According to vdW-DF-cx, trigonal TiSi4C5 [#156] has an atomic volume of 10.9 A^3/atom. According to GGA-PBEsol, rhombohedral Al4PtSi [#166] has an atomic volume of 17.4 A^3/atom. At the r²SCAN level, rhombohedral Al5P2As2Sb [#160] (at 3 GPa) shows an atomic volume of 22.3 A^3/atom. At the BEEF-vdW level, monoclinic In4As2NP [#8] (+3% uniaxial strain along [001]) shows an atomic volume of 25.8 A^3/atom. At the SOGGA11 level, Mo3W2Ru [P4/mmm] shows an atomic volume of 15.5 A^3/atom. At the HSE level, tetragonal Ru2La2GeSi [#99] (at 6 GPa) shows an atomic volume of 20.3 A^3/atom. According to r²SCAN, monoclinic CsGeF3 [#11] has an atomic volume of 22.8 A^3/atom. At the LC-ωPBE level, tetragonal GeSi3 [#122] shows an atomic volume of 20.0 A^3/atom. In experiments on unstrained TaNO (C2/m), the volume is 13.51 Å³/atom (diffraction). At the GGA-PBEsol level, TaNO [C2/m] (-0.8% biaxial strain in the (001) plane) shows an atomic volume of 13.2 A^3/atom. At the r²SCAN level, orthorhombic PdK2Se2 [#71] shows an atomic volume of 27.1 A^3/atom. According to LDA, rhombohedral Sc3S2 [#166] (-1.2% uniaxial strain along [0001]) has an atomic volume of 18.3 A^3/atom. At the HSE level, tetragonal AuSrSF [#129] shows an atomic volume of 18.8 A^3/atom. According to GGA-PBEsol, tetragonal CaLiAs [#129] has an atomic volume of 27.4 A^3/atom. At the SCAN+rVV10 level, BaCd2Sb [P4mm] shows an atomic volume of 32.0 A^3/atom. At the HSE12 level, NiAs-type MgSe [#194] shows an atomic volume of 20.2 A^3/atom. At the HSEsol+SOC level, monoclinic Bi3Sn2Zn2As [#5] shows an atomic volume of 31.3 A^3/atom.